Calculated properties

[PBEsol] YNbSe4 (space group I41/a): atomic volume = 25 Å^3/atom
[PBEsol] γ-TeO2 (space group No. 19), +2% axial strain in the [001] direction: atomic volume = 15 Å^3/atom [measured: unstrained TeO2 (P212121): volume = 15.23 Å³/atom (diffraction)]